* Ni3Co3FeMn (R-3m), +1.6% biaxial strain in the (0001) plane, other dimensions held: DFT-PBE magnetic moment 1.46 μB per atom
* double perovskite MoCoBa2O6, at 5 GPa: WC magnetic moment 0.30 μB per atom
* B20 NiSi, +2% biaxial strain in the (001) plane: PET-OMat-S (machine-learned potential) volume 11.6 Å³ per atom; vs experiment: unstrained NiSi (Pnma): volume 12.10 Å³/atom (diffraction)
* ReTe2 (P-3m1): SevenNet-0 (machine-learned potential) (remark: doubtful: it includes the strain energy of another functional's geometry) energy relative to the R3m structure -33.25 meV/atom
* CdMgNF (P3m1): DFT (LDA) (remark: doubtful; without LO-TO splitting) highest zone-center phonon 569 cm⁻¹
* NbScO4 (P-4m2), at 4 GPa: DFT-PBE lattice constant a 3.497 Å, lattice constant c 5.198 Å, density 5.273 g/cm³, mean distance to the nearest neighbour 2.011 Å, shortest distance from Nb to its first shell of neighbours 1.973 Å, longest distance from Nb to its first shell of neighbours 1.973 Å
* rocksalt GeS (Fm-3m): revPBE (remark: doubtful: it includes the strain energy of another functional's geometry) energy relative to the Cmcm structure -5.55 meV/atom
* ordered Al0.5Ga0.5P0.75As0.25 (Pm): DFT-PBE calculated smallest direct gap 1.427 eV
* PbCu2O2 (C2/c), +2.25% shear strain between [001] and [010]: PW91 hole mass (harmonic mean over directions) 1.470 m_e, energy relative to the unstrained cell 0.277 meV/atom, shear stress 0.271 GPa
* AgLiF2 (Cm), -2.4% uniaxial strain along [100]: AM05 (remark: doubtful) hole mass (harmonic mean over directions) 4.103 m_e
* Sn2CuAu (Pmma): DFT-PBE volume 21.7 Å³ per atom
* Ta2PtNiSi2 (P21/m): DFT-PBEsol density of states within about 0.4 eV of the Fermi level 0.451 states/eV per atom